[DFT-PBEsol] cubic Ba2 Ga1 O6 Ta1 (Fm-3m) (remark: without LO-TO splitting): highest zone-center phonon frequency = 789 cm⁻¹
[MACE-MPA-0 (machine-learned potential)] tetragonal Co4 Cu3 (I4/mmm) (remark: without LO-TO splitting): highest zone-center phonon frequency = 239 cm⁻¹
[DFT-PBEsol] trigonal Te (remark: without LO-TO splitting): highest zone-center phonon frequency = 126 cm⁻¹ [measured: highest zone-centre phonon = 142 cm⁻¹ (Raman)]
[EAM (force field)] monoclinic Co4 Ni1 Pd1 (Cm) (remark: without LO-TO splitting): highest zone-center phonon frequency = 293 cm⁻¹
[DFT-PBEsol] RhB (P63/mmc) (remark: without LO-TO splitting): highest zone-center phonon frequency = 590 cm⁻¹
[r²SCAN+D3(BJ)] monoclinic C10H4Cl4N2O2 (C2/c), at 1.5 gigapascals (remark: without LO-TO splitting): highest zone-center phonon frequency = 3197 cm⁻¹
[rVV10] monoclinic C2H8FN4O4P (Cc), at 3 gigapascals (remark: without LO-TO splitting): highest zone-center phonon frequency = 3525 cm⁻¹
[SevenNet-0 (machine-learned potential)] rhombohedral Cl6 Cs1 V1 (R-3m) (remark: without LO-TO splitting): highest zone-center phonon frequency = 324 cm⁻¹